Calculated properties

| Crystal | Space group | Theory | Remark | ΔEf [eV per atom] | measured |
|---|---|---|---|---|---|
| tetragonal AuIrTi4 | P4/mmm | optB88-vdW | - | -0.56 | - |
| monoclinic ZnMg2O3 | C2/m | r²SCAN | - | -2.49 | - |
| Li2HgSiSSe3 | Cm | PBEsol+D3(BJ) | doubtful: it includes the strain energy of another functional's geometry | -0.74 | - |
| tetragonal Pt2IrTi | P4/mmm | SCAN | - | -0.99 | - |
| Zr4GaSi | I422 | BEEF-vdW | - | -0.61 | - |
| monoclinic Zn3PbTeS3 | Pm | r²SCAN | - | -0.68 | - |
| tetragonal AlCu2AgO4 | I-42m | r²SCAN | - | -1.31 | - |
| monoclinic SrK2I4 | C2/m | SCAN | doubtful: it includes the strain energy of another functional's geometry | -1.90 | - |
| cubic GaVO4 (gallium vanadate) | Fd-3m | r²SCAN | - | -2.20 | - |
| rhombohedral ZnInAsO | R-3m | GGA-PBEsol | - | -0.59 | - |
| rhombohedral VBaF6 | R-3m | GGA-PBEsol | - | -3.32 | - |
| orthorhombic ZnAsS | Pmn2_1 | r²SCAN | - | -0.25 | - |
| Sr3AsBr3 | Pm-3m | HSE06 | - | -2.05 | - |
| Mg2SeTe | R3m | GGA-PBEsol | - | -1.00 | - |
| L10 CuPd | P4/mmm | r²SCAN | - | -0.13 | CuPd (Pm-3m): formation enthalpy -25.3 kJ/mol |
| orthorhombic Ag2V | Cmcm | MACE-MPA-0 (machine-learned potential) | not the ground state | 0.37 | - |